Crystal	Space group	Theory	Remark	Result	measured
B2 NiAl	-	r²SCAN+D4	-	unit-cell edge length a 2.854 Å	a = 2.88 Å (B2, kappa-iii precipitate in cast nickel-aluminium bronze)
ZrSiS	P4/nmm	rVV10	-	enthalpy of formation -1.2 eV per atom	-
K3B6O10Cl	R3m	r2SCAN	-	enthalpy of formation -2.6 eV per atom	-
Eu3In2P4	Pnnm	r²SCANh	-	calculated electronic band gap 0.0 eV	band gap = 0.45 eV (orthorhombic, 298 K)
CaSnSiO5	C2/c	r²SCAN+D4	-	enthalpy of formation -2.8 eV per atom	-
α-TeO2	P41212	r²SCAN0	-	calculated electronic band gap 5.3 eV	optical gap = 3.5 eV
Li2In2SiS6	Cc	B3LYP	-	calculated smallest valence-to-conduction band separation at the same k-point 3.48 eV	band gap = 3.61 eV (powder)
NiSO4·H2O	C2/c	r²SCAN0, Reuss's bound, as under hydrostatic pressure	-	bulk elastic modulus 64 GPa	bulk modulus = 63.4 GPa (single crystal, single-crystal XRD in a diamond-anvil cell to 2.3 GPa)
BeAl2O4	Pnma	B3LYP	of the electrons alone, at long wavelengths	refractive index n 1.71; birefringence Δn 0.00581	refractive index = 1.74 (chrysoberyl, at 589 nm, mean index), size of the birefringence = 0.009 (chrysoberyl, single crystal, approximate)
CsSc(SeO3)2	Pnma	HSE06	-	calculated electronic band gap 5.9 eV	optical gap = 5.2 eV (298 K, UV-vis diffuse reflectance)
3C-SiC	F-43m	BLYP	-	C33 378 GPa; C44 236 GPa; C66 236 GPa	C44 = 256 GPa (zinc blende (3C, beta), quoted earlier experiment)
post-perovskite CaIrO3	-	r²SCAN0	-	enthalpy of formation -1.9 eV per atom	-
B4C	Cm	r2SCAN	-	unit-cell edge length a 8.751 Å; lattice constant b 5.593 Å; lattice constant c 5.046 Å; ∠(a, c) 118.82 °	-
CdSc2S4 thiospinel	-	r2SCAN	-	unit-cell edge length a 10.770 Å	a = 10.733 Å (spinel)
strontianite (SrCO3)	Pnma	r²SCAN0	-	enthalpy of formation -2.5 eV per atom	formation enthalpy = -1218 kJ/mol (strontianite, 298 K)
BaMnF4	Cmc21	LDA	-	enthalpy of formation -3.2 eV per atom	-